First-principles data

At the EAM (force field) level, tetragonal intermetallic Zr2Ni (space group I4/mcm) (at 1.5 GPa) shows an atomic volume of 17.6 Å3/atom. In experiments on Zr2Ni (I4/mcm) at ambient pressure, the volume is 18.47 Å³/atom (diffraction).

At the TPSS level, tetragonal barium bismuth tantalum oxide Ba2BiTaO6 (space group P4/mmm) (at 4 GPa) shows an atomic volume of 15.6 Å3/atom.

According to GGA-PBEsol, alpha-Cs3Sb2Cl9 (space group P321) (at 6 GPa) has an atomic volume of 25.8 Å3/atom. As measured, Cs3Sb2Cl9 (P321) at ambient pressure has a volume of 33.68 Å³/atom (diffraction).

At the PBE+U+D3(BJ) level, rhombohedral AuCu3OS (space group R3m) (remark: doubtful: it relaxed to a cell whose proportions differ from the given one's by over 8%) shows an atomic volume of 17.2 Å3/atom.